Simulation summary

DD-RSH-CAM, with the vacuum from r²SCAN+rVV10 run on SnI2 (P-3m1), (0001) surface finished: IP (DD-RSH-CAM, most stable surface) = 5.90 eV, electron affinity χ calculated with DD-RSH-CAM = 3.46 eV; vs measured: SnI2 (C2/m): ionisation energy 5.64 eV (film, UPS)